{"compound": "CuZn5O6", "space_group": "P3m1", "method": "WC", "maximum local spin moment [μB]": 0.001}
{"compound": "VPtSSe3", "space_group": "P3m1, no. 156", "system": "+4.5% [1-100]/[0001] shear strain", "method": "HSE06", "maximum local spin moment [μB]": 1.630}
{"compound": "AgMn2InTe4", "space_group": "I-42m", "method": "PBEsol+U", "maximum local spin moment [μB]": 4.472}
{"compound": "VWO5", "space_group": "Pmn21, no. 31", "system": "FM", "method": "PBE", "maximum local spin moment [μB]": 0.535}
{"compound": "CuGa2O4", "space_group": "Fd-3m, no. 227", "method": "PBEsol", "remark": "not the ground state", "maximum local spin moment [μB]": 0.565}
{"compound": "Ni20B6Sn3", "space_group": "Fm-3m, no. 225", "system": "-1.5% [111] uniaxial strain", "method": "PBEsol", "maximum local spin moment [μB]": 0.046, "energy difference ΔE with respect to the unstrained lattice [meV atom⁻¹]": 1.814, "longitudinal stress in uniaxial tension (+) or compression (−) [GPa]": -3.780}
{"compound": "MnSiN2", "space_group": "Pna21, no. 33", "system": "FM", "method": "r2SCAN", "maximum local spin moment [μB]": 4.029}
{"compound": "Rb4CoO3", "space_group": "P-1, no. 2", "method": "r2SCAN", "maximum local spin moment [μB]": 2.480}
{"compound": "westerveldite (FeAs)", "system": "+1.5% biaxial strain parallel to (001)", "method": "PBEsol", "maximum local spin moment [μB]": 0.993, "average in-plane normal stress (+ tensile, − compressive) [GPa]": 4.320, "observed": "unstrained FeAs (MnP type, Pnma): ordered moment = 0.51 μB (for Fe, double helix)"}
{"compound": "CsKRuF6", "space_group": "F-43m", "method": "LDA", "remark": "doubtful", "maximum local spin moment [μB]": 1.473}
{"compound": "YMnB3C", "space_group": "Pbam, no. 55", "method": "PBE", "maximum local spin moment [μB]": 0.960}
{"compound": "Ta2VO6", "space_group": "P42/mnm, no. 136", "system": "FM", "method": "r2SCAN0", "maximum local spin moment [μB]": 2.512}
{"compound": "CrFeO3", "space_group": "R32, no. 155", "system": "+1.5% biaxial strain parallel to (11-20)", "method": "PBE", "maximum local spin moment [μB]": 3.477, "energy difference ΔE with respect to the unstrained lattice [meV atom⁻¹]": 4.128, "average in-plane normal stress (+ tensile, − compressive) [GPa]": 4.539}
{"compound": "MnTiO3-II", "system": "+3% biaxial strain parallel to (0001)", "method": "r2SCAN", "maximum local spin moment [μB]": 4.481, "energy difference ΔE with respect to the unstrained lattice [meV atom⁻¹]": 19.88, "average in-plane normal stress (+ tensile, − compressive) [GPa]": 9.940, "observed": "unstrained MnTiO3 (R3c): ordered moment = 3.9 μB (for Mn, 2 K, neutron diffraction)"}
{"compound": "La2FeAlO6", "space_group": "C2/m, no. 12", "method": "LDA", "maximum local spin moment [μB]": 4.084}
{"compound": "Be3Mn5Co4O16", "space_group": "C2, no. 5", "method": "PBE+U", "maximum local spin moment [μB]": 4.550}
{"compound": "FeMn2SO7", "space_group": "Cm, no. 8", "method": "PBE+U", "maximum local spin moment [μB]": 4.400}
{"compound": "TiFeCl6", "space_group": "R3", "method": "rVV10", "maximum local spin moment [μB]": 3.495}
{"compound": "MnBO3", "space_group": "R-3, no. 148", "method": "BLYP", "maximum local spin moment [μB]": 4.139}
{"compound": "MnBi2Te4", "space_group": "R-3m, no. 166", "system": "-1.5% biaxial strain parallel to (0001)", "method": "LDA", "maximum local spin moment [μB]": 4.591, "observed": "unstrained MnBi2Te4 (R-3m): ordered moment = 4.04 μB (for Mn, 10 K, neutron powder diffraction)"}
{"compound": "Co6ZrNiGe5", "space_group": "P-6m2", "method": "PBEsol", "maximum local spin moment [μB]": 0.226}
{"compound": "CrO", "space_group": "P42/mmc, no. 131", "system": "-0.8% biaxial strain parallel to (001)", "method": "PBEsol", "maximum local spin moment [μB]": 2.995, "energy difference ΔE with respect to the unstrained lattice [meV atom⁻¹]": 0.584, "average in-plane normal stress (+ tensile, − compressive) [GPa]": -0.832}
{"compound": "MnFeC2O6", "space_group": "R-3, no. 148", "method": "PBEsol+U", "maximum local spin moment [μB]": 4.657}
{"compound": "Sr3VRu2O9", "space_group": "P63/mmc, no. 194", "method": "r2SCAN", "maximum local spin moment [μB]": 0.000}
{"compound": "GdNi9Ge2", "space_group": "I41/amd", "method": "PBE+U", "maximum local spin moment [μB]": 6.890}
{"compound": "NaMnO2", "space_group": "P-1, no. 2", "method": "PBEsol", "maximum local spin moment [μB]": 3.036, "observed": "ordered moment = 2.92 μB (for Mn, neutron powder diffraction)"}
{"compound": "CoFe2O4", "space_group": "Fd-3m", "method": "r2SCAN", "maximum local spin moment [μB]": 4.133}
{"compound": "Cs2VF6", "space_group": "Cmcm, no. 63", "method": "PBE+U", "maximum local spin moment [μB]": 0.980}
{"compound": "Sb2Cr4O11", "space_group": "C2/m, no. 12", "method": "r2SCAN", "maximum local spin moment [μB]": 2.260}
{"compound": "Eu2Ag3TaN4", "space_group": "C2/c", "method": "PBE+U", "maximum local spin moment [μB]": 6.710}
{"compound": "Ni2H", "space_group": "R-3m, no. 166", "system": "FM", "method": "r2SCAN", "maximum local spin moment [μB]": 0.422}
{"compound": "Li2CoTiO4", "space_group": "P2/m, no. 10", "method": "r2SCAN", "maximum local spin moment [μB]": 2.611}